ordered Ge0.5Si0.5O2 in C2 by revPBE+D3(BJ) (remark: doubtful: it includes the strain energy of another functional's geometry) => E_form -2.11 eV/atom
Pd2PtCo3O6 in C2/m by GGA-PBE (remark: doubtful: it includes the strain energy of another functional's geometry) => E_form -0.85 eV/atom
Nb2Cr2CN in P4mm by GGA-PBEsol => E_form -0.64 eV/atom
tetragonal FeTe in P4/nmm by MACE-MPA-0 (machine-learned potential) (remark: doubtful: it includes the strain energy of another functional's geometry) => E_form -0.04 eV/atom
ordered SnS1.25Se0.75 in Pm by MACE-MPA-0+D3(BJ) (machine-learned potential) => E_form -0.49 eV/atom
PbGeCTe in P3m1 by rev-vdW-DF2 => E_form 0.34 eV/atom
Pd4ZrSi in P-6 by GGA-PBE => E_form -0.62 eV/atom
Li2AgBr3 in C2/m by PBE+D3(BJ) (remark: doubtful: it includes the strain energy of another functional's geometry) => E_form -1.30 eV/atom
PdIrGe in Pm by GGA-PBEsol => E_form -0.25 eV/atom
Ge9Sn2C in Cm by GGA-PBEsol => E_form 0.20 eV/atom
SnPt3S3Se3Te2 in Pm by r²SCAN (remark: doubtful: it includes the strain energy of another functional's geometry) => E_form -0.38 eV/atom
ordered Hf0.5Zr0.5N in C2/m by MS2 (remark: doubtful: it includes the strain energy of another functional's geometry) => E_form -1.86 eV/atom
K3SbO4 in P2/c by GGA-PBEsol => E_form -1.63 eV/atom
ordered Cd0.75Zn0.25Se in P-43m by GGA-PBE => E_form -0.64 eV/atom
NbSSe in R3m, 2D slab, 1-layer-thick film by PBE+D3(BJ) => E_form -0.91 eV/atom
SnSSe in P3m1 by LDA => E_form -0.39 eV/atom
In3Al2GaN6 in C2/m by r²SCAN => E_form -0.35 eV/atom
BiSb3SeTe5 in Cm by PBE+D4 (remark: doubtful: it includes the strain energy of another functional's geometry) => E_form -0.17 eV/atom
LaYAl2O6 in R32 by WC => E_form -3.59 eV/atom
ordered Zr0.5Ti0.5O2 in Pmn21 by MACE-MPA-0+D3(BJ) (machine-learned potential) => E_form -3.24 eV/atom [experimental value: ZrTiO4 (Pbcn): formation enthalpy = -2024.1 kJ/mol (298 K)]
ordered Hf0.5Ti0.5Si in Pmc21 by LDA (remark: doubtful: it includes the strain energy of another functional's geometry) => E_form -0.85 eV/atom
B2 RuTi by GGA-PBEsol (remark: doubtful: it includes the strain energy of another functional's geometry) => E_form -0.72 eV/atom [experimental value: formation enthalpy = -154 kJ/mol (by calorimetry)]
GeTiO3 in R-3 by LDA (remark: doubtful: it includes the strain energy of another functional's geometry) => E_form -2.55 eV/atom
BaPbBiSbS6 in Cm by AM05 (remark: doubtful: it includes the strain energy of another functional's geometry) => E_form -0.53 eV/atom
MoSeTe in R3m by optB88-vdW (remark: doubtful: it includes the strain energy of another functional's geometry) => E_form -0.41 eV/atom
Fe3PtNi2 in Cmmm by GGA-PBE => E_form -0.13 eV/atom
YRu2Si2 in I4/mmm by GGA-PBE (remark: doubtful: it includes the strain energy of another functional's geometry) => E_form -0.88 eV/atom
BaGa5 in P6/mmm by PET-OMAD-S (machine-learned potential) => E_form -0.29 eV/atom
HfZrSn2S8 in Pm by PET-OMat-S+D3(BJ) (machine-learned potential) => E_form -1.09 eV/atom
alpha-SnO by MACE-MPA-0 (machine-learned potential) (remark: doubtful: it includes the strain energy of another functional's geometry) => E_form -1.40 eV/atom [experimental value: formation enthalpy = -286 kJ/mol (298 K)]
InGa2Al3As3P3 in P1 by PET-OMAD-S (machine-learned potential) => E_form -0.38 eV/atom
vacancy-ordered double perovskite Cs2PtCl6 by GGA-PBE => E_form -1.32 eV/atom